Compound	Space group	Functional	Result	expt.
BaAu<sub>2</sub>Zn<sub>2</sub>	I4/mmm, No. 139	r2SCAN meta-GGA	density 9.610 g/cm3; mean nearest-neighbor separation 2.808 angstrom; a-axis lattice constant 4.527 angstrom; c-axis lattice parameter 11.16 angstrom; mean bond length between the Zn site and its 4 nearest neighbours 2.632 angstrom	-
HfCuAg	I4mm, No. 107	r2SCAN meta-GGA	density 11.64 g/cm3; mean nearest-neighbor separation 2.746 angstrom; a-axis lattice constant 3.366 angstrom; c-axis lattice parameter 8.811 angstrom; mean bond length between the Cu site and its 10 nearest neighbours 2.808 angstrom	-
La<sub>2</sub>CrNiO<sub>6</sub>	R-3, No. 148	DFT (PBEsol)	density 7.095 g/cm3; mean nearest-neighbor separation 2.015 angstrom; a-axis lattice constant 5.487 angstrom; c-axis lattice parameter 13.05 angstrom; mean bond length between the Cr site and its 6 nearest neighbours 1.908 angstrom	-
Li<sub>2</sub>BaSiS<sub>4</sub>	I-42m, No. 121	r2SCAN meta-GGA	density 2.901 g/cm3; mean nearest-neighbor separation 2.364 angstrom; a-axis lattice constant 6.601 angstrom; c-axis lattice parameter 8.082 angstrom; mean bond length between the Ba site and its 8 nearest neighbours 3.240 angstrom	-
Ba<sub>2</sub>Ag<sub>2</sub>AsBi	P-6m2, No. 187	r2SCAN meta-GGA	density 6.970 g/cm3; mean nearest-neighbor separation 3.034 angstrom; a-axis lattice constant 4.821 angstrom; c-axis lattice parameter 9.165 angstrom; mean bond length between the Bi site and its 3 nearest neighbours 2.784 angstrom	-
MoAl<sub>3</sub>	Fmmm, No. 69	r2SCAN meta-GGA	density 4.930 g/cm3; mean nearest-neighbor separation 2.670 angstrom; average distance between Mo and its 12 nearest neighbours 2.767 angstrom	-
ordered FrCs<sub>0.5</sub>K<sub>1.5</sub>Cl<sub>3</sub>	C2/m, No. 12	r2SCAN meta-GGA	density 3.353 g/cm3; mean nearest-neighbor separation 3.267 angstrom; a-axis lattice constant 8.122 angstrom; b-axis lattice constant 14.07 angstrom; c-axis lattice parameter 8.331 angstrom; interaxial angle β in the conventional cell 109.0 °	-
YTiSi	P4/nmm, No. 129	r2SCAN meta-GGA	density 4.430 g/cm3; mean nearest-neighbor separation 2.789 angstrom; a-axis lattice constant 4.043 angstrom; c-axis lattice parameter 7.560 angstrom; mean bond length between the Ti site and its 4 nearest neighbours 2.697 angstrom	a = 4.029 Å (powder X-ray diffraction)
ordered Ga<sub>0.5</sub>Al<sub>0.5</sub>As	P2<sub>1</sub>/m, No. 11	r2SCAN meta-GGA	density 4.380 g/cm3; mean nearest-neighbor separation 2.464 angstrom; a-axis lattice constant 6.952 angstrom; b-axis lattice constant 4.020 angstrom; c-axis lattice parameter 7.077 angstrom; interaxial angle β in the conventional cell 109.1 °	-
KScPo<sub>2</sub>	P6<sub>3</sub>/mmc, No. 194	r2SCAN meta-GGA	density 5.906 g/cm3; mean nearest-neighbor separation 3.181 angstrom; a-axis lattice constant 4.411 angstrom; c-axis lattice parameter 16.76 angstrom; mean bond length between the Sc site and its 6 nearest neighbours 3.049 angstrom	-
CuAg	I4<sub>1</sub>/amd, No. 141	r2SCAN meta-GGA	density 9.858 g/cm3; mean nearest-neighbor separation 2.700 angstrom; a-axis lattice constant 3.819 angstrom; c-axis lattice parameter 7.920 angstrom; mean bond length between the Cu site and its 12 nearest neighbours 2.734 angstrom	CuAg (amorphous): density 9.75 g/cm³ (metallic glass)
ZnGaSnBi<sub>3</sub>	C2, No. 5	r2SCAN meta-GGA	density 7.182 g/cm3; mean nearest-neighbor separation 2.770 angstrom; average distance between Bi and its 4 nearest neighbours 2.807 angstrom	-
Sc<sub>6</sub>AsPS<sub>4</sub>	C2/m, No. 12	r2SCAN meta-GGA	density 3.798 g/cm3; mean nearest-neighbor separation 2.617 angstrom; a-axis lattice constant 19.35 angstrom; b-axis lattice constant 3.732 angstrom; c-axis lattice parameter 6.470 angstrom; interaxial angle β in the conventional cell 109.5 °	-
kesterite Cu<sub>2</sub>ZnSiTe<sub>4</sub>	-	r2SCAN meta-GGA	density 5.708 g/cm3; mean nearest-neighbor separation 2.570 angstrom; a-axis lattice constant 5.986 angstrom; c-axis lattice parameter 11.87 angstrom; mean bond length between the Cu site and its 4 nearest neighbours 2.572 angstrom	Cu2ZnSiTe4 (tetragonal): density 5.795 g/cm³ (from X-ray cell)
CsKAuP	Ama2	r2SCAN meta-GGA	density 5.165 g/cm3; mean nearest-neighbor separation 2.933 angstrom; a-axis lattice constant 6.532 angstrom; b-axis lattice constant 7.582 angstrom; c-axis lattice parameter 10.38 angstrom; mean bond length between the Cs site and its 15 nearest neighbours 3.829 angstrom	-
BaSc<sub>2</sub>AgZn	I4mm, No. 107	r2SCAN meta-GGA	density 4.933 g/cm3; mean nearest-neighbor separation 2.938 angstrom; a-axis lattice constant 4.809 angstrom; c-axis lattice parameter 11.66 angstrom; mean bond length between the Sc site and its 4 nearest neighbours 2.874 angstrom	-
SrMgC<sub>4</sub>	Cmmm, No. 65	r2SCAN meta-GGA	density 2.597 g/cm3; mean nearest-neighbor separation 1.649 angstrom; a-axis lattice constant 5.587 angstrom; b-axis lattice constant 6.705 angstrom; c-axis lattice parameter 5.460 angstrom; mean bond length between the Sr site and its 10 nearest neighbours 2.811 angstrom	-
K<sub>3</sub>Bi<sub>3</sub>Te<sub>2</sub>SSe<sub>3</sub>	Cm, No. 8	r2SCAN meta-GGA	density 5.446 g/cm3; mean nearest-neighbor separation 3.023 angstrom; a-axis lattice constant 7.536 angstrom; b-axis lattice constant 13.07 angstrom; c-axis lattice parameter 8.253 angstrom; interaxial angle β in the conventional cell 107.9 °	-
NaMg<sub>4</sub>PAs<sub>2</sub>	P4/mmm, No. 123	r2SCAN meta-GGA	density 2.658 g/cm3; mean nearest-neighbor separation 2.734 angstrom; a-axis lattice constant 4.354 angstrom; c-axis lattice parameter 9.918 angstrom; mean bond length between the Na site and its 20 nearest neighbours 3.916 angstrom	-
ordered BeZnSe<sub>0.5</sub>S<sub>1.5</sub>	C2, No. 5	r2SCAN meta-GGA	density 3.842 g/cm3; mean nearest-neighbor separation 2.187 angstrom; a-axis lattice constant 11.48 angstrom; b-axis lattice constant 5.219 angstrom; c-axis lattice parameter 5.226 angstrom; interaxial angle β in the conventional cell 116.6 °	-
Li<sub>2</sub>CaZnSb<sub>2</sub>	P-4m2, No. 115	r2SCAN meta-GGA	density 3.899 g/cm3; mean nearest-neighbor separation 2.895 angstrom; a-axis lattice constant 4.758 angstrom; c-axis lattice parameter 6.827 angstrom; mean bond length between the Ca site and its 4 nearest neighbours 3.044 angstrom	-
BaSrScTaO<sub>6</sub>	Cm, No. 8	r2SCAN meta-GGA	density 6.688 g/cm3; mean nearest-neighbor separation 2.141 angstrom; a-axis lattice constant 9.982 angstrom; b-axis lattice constant 5.771 angstrom; c-axis lattice parameter 5.779 angstrom; interaxial angle β in the conventional cell 125.3 °	-
ordered K<sub>0.5</sub>Na<sub>1.5</sub>N<sub>2</sub>Cl	Cm, No. 8	r2SCAN meta-GGA	density 2.125 g/cm3; mean nearest-neighbor separation 2.020 angstrom; a-axis lattice constant 13.84 angstrom; b-axis lattice constant 3.855 angstrom; c-axis lattice parameter 6.916 angstrom; interaxial angle β in the conventional cell 95.17 °	-
NbTiZnIn	P4mm, No. 99	r2SCAN meta-GGA	density 7.691 g/cm3; mean nearest-neighbor separation 2.796 angstrom; a-axis lattice constant 2.892 angstrom; c-axis lattice parameter 8.285 angstrom; mean bond length between the Nb site and its 12 nearest neighbours 2.924 angstrom	-
Na<sub>2</sub>Ag<sub>2</sub>Al	Immm, No. 71	r2SCAN meta-GGA	density 4.164 g/cm3; mean nearest-neighbor separation 2.829 angstrom; a-axis lattice constant 4.331 angstrom; b-axis lattice constant 5.608 angstrom; c-axis lattice parameter 9.482 angstrom; mean bond length between the Na site and its 15 nearest neighbours 3.434 angstrom	-
AlRhF6	R-3	r2SCAN meta-GGA	density 4.555 g/cm3; mean nearest-neighbor separation 1.829 angstrom; a-axis lattice constant 4.850 angstrom; c-axis lattice parameter 13.09 angstrom; mean bond length between the Al site and its 6 nearest neighbours 1.807 angstrom	-
CoIn<sub>4</sub>	I4/mmm, No. 139	DFT (PBEsol)	density 7.723 g/cm3; mean nearest-neighbor separation 2.639 angstrom; a-axis lattice constant 4.310 angstrom; c-axis lattice parameter 11.99 angstrom; mean bond length between the In site and its 9 nearest neighbours 3.079 angstrom	-
CdPbC<sub>4</sub>N<sub>4</sub>S<sub>4</sub>	C2, No. 5	HSE06 hybrid DFT	density 2.944 g/cm3; mean nearest-neighbor separation 1.486 angstrom; a-axis lattice constant 14.55 angstrom; b-axis lattice constant 5.680 angstrom; c-axis lattice parameter 7.550 angstrom; interaxial angle β in the conventional cell 93.68 °	-
B<sub>3</sub>AlP<sub>3</sub>Sb	Cm, No. 8	HSE06 hybrid DFT	density 3.755 g/cm3; mean nearest-neighbor separation 2.037 angstrom; a-axis lattice constant 11.68 angstrom; b-axis lattice constant 3.456 angstrom; c-axis lattice parameter 6.092 angstrom; interaxial angle β in the conventional cell 99.55 °	-
Ta2WV2C5	P3m1	r2SCAN meta-GGA	density 11.29 g/cm3; mean nearest-neighbor separation 2.172 angstrom; a-axis lattice constant 2.948 angstrom; c-axis lattice parameter 13.83 angstrom; mean bond length between the V site and its 6 nearest neighbours 2.143 angstrom	-
Ti3GeO8	Pmmm	r2SCAN meta-GGA	density 4.692 g/cm3; mean nearest-neighbor separation 1.927 angstrom; a-axis lattice constant 2.924 angstrom; b-axis lattice constant 6.444 angstrom; c-axis lattice parameter 6.464 angstrom; average distance between Ti and its 6 nearest neighbours 1.951 angstrom	-
BaLa	Cmmm, No. 65	r2SCAN meta-GGA	density 4.802 g/cm3; mean nearest-neighbor separation 3.908 angstrom; a-axis lattice constant 4.475 angstrom; b-axis lattice constant 6.408 angstrom; c-axis lattice parameter 6.662 angstrom; mean bond length between the La site and its 8 nearest neighbours 3.960 angstrom	-